Calculated properties

DFT (LDA) predicts that FeCoNi (P3m1) has a magnetic moment of 1.40 μB/atom. Experimentally, Fe0.3333Co0.3333Ni0.3333 (alloy, Fm-3m) has a saturation moment per atom of 1.7 μB (5 K, SQUID magnetometry).
vdW-DF-C09 gives RuCo2 (P-3m1) a magnetic moment of 0.91 μB/atom.
WC predicts that L10 CoPt has a magnetic moment of 1.13 μB/atom. In experiments on CoPt (P4/mmm), the net moment is 1.2 μB/atom.
DFT (PBEsol) predicts that Ni (Fm-3m) has a magnetic moment of 0.66 μB/atom. As measured, it has a saturation moment per atom of 0.62 μB (ground state).
DFT (r2SCAN) predicts that VF3 (R-3c) has a magnetic moment of 0.50 μB/atom.
DFT (PBE) gives MnFePdNi5 (Amm2) a magnetic moment of 1.22 μB/atom.
DFT (PBEsol) gives Ta2Cr3NbC6 (Pmmm) a magnetic moment of 0.47 μB/atom.
DFT (LDA) gives VF4 (P21/c) a magnetic moment of 0.20 μB/atom.
DFT (PBE) gives the (0001) surface of Mn3Sn (P6_3/mmc) (8.6 Å thin film) a magnetic moment of 1.76 μB/atom.
revPBE gives a film, in (110) orientation, of MnRh (thickness ~8 Å, Fe replacing the outermost Mn atoms) a magnetic moment of 1.96 μB/atom.
PBEsol+U gives ScCrFeCoO6 (R3) a magnetic moment of 1.20 μB/atom.
DFT (PBE) gives Ga3FeO6 (R3) a magnetic moment of 0.50 μB/atom.
PBE+D3(BJ) gives NiBr2 (R-3m) a magnetic moment of 0.67 μB/atom.
DFT (PBEsol) gives the (100) surface of tetragonal rutile VO2 (4.6 Å thin film) a magnetic moment of 0.33 μB/atom.
DFT (PBEsol) predicts that the (110) surface of CoCuAl (I4mm) (4.0 Å film) has a magnetic moment of 0.36 μB/atom.
DFT (LDA) predicts that an ultrathin sheet of Mn2SbPSe6 (R3) (number of layers: 2) has a magnetic moment of 0.80 μB/atom.
r²SCAN+rVV10 gives CdAlCrS4 (Imma) a magnetic moment of 0.43 μB/atom.
rev-vdW-DF2 predicts that an ultrathin sheet of CdCl2-type NiI2 (number of layers: 2) (remark: not the ground state) has a magnetic moment of 0.67 μB/atom.
PBE+D4 predicts that tolbachite (CuCl2) has a magnetic moment of 0.33 μB/atom.
DFT (PBE) predicts that the (110) surface of Heusler Ni2MnSn (6.3 Å thin film) has a magnetic moment of 1.11 μB/atom.
DFT (PBE) predicts that MoFeCuMg (P4mm) has a magnetic moment of 0.59 μB/atom.
DFT (r2SCAN) predicts that the (111) surface of L12 VPt3 (6.8 Å thin film) has a magnetic moment of 0.34 μB/atom.
HSEsol gives an ultrathin sheet of TiCrS4 (P2/m) (1-layer slab) a magnetic moment of 0.38 μB/atom.
PBE+U gives TiCoO3 (R-3) a magnetic moment of 0.60 μB/atom.
revPBE gives the (11-20) surface of CoAg (R-3m) (9.5 Å film) a magnetic moment of 0.90 μB/atom.
RPBE gives the (110) surface of MnAu2Al (Fm-3m) (6.8 Å thin film) a magnetic moment of 1.05 μB/atom.
DFT (LDA) predicts that a film, in (001) orientation, of Sr2MnO4 (≈12-Å-thick layer) (remark: not the ground state) has a magnetic moment of 0.43 μB/atom.
DFT (PBE) predicts that the (0001) surface of hcp Co (P6_3/mmc) (5.9 Å thin film) has a magnetic moment of 1.72 μB/atom.
DFT (PBEsol) predicts that the (110) surface of MnCoNi2B2 (Fmm2) (7.2 Å thin film) has a magnetic moment of 0.58 μB/atom.
DFT (r2SCAN) gives a film, in (110) orientation, of MgTiAgTl (thickness ~10 Å, Pb replacing the outermost Tl atoms) a magnetic moment of 0.37 μB/atom.
AM05 predicts that the (110) surface of quaternary Heusler VFeCoAl (F-43m) (8.0 Å film) has a magnetic moment of 0.02 μB/atom.
DFT (PBEsol) predicts that MnVO4 (Cmcm) has a magnetic moment of 0.36 μB/atom.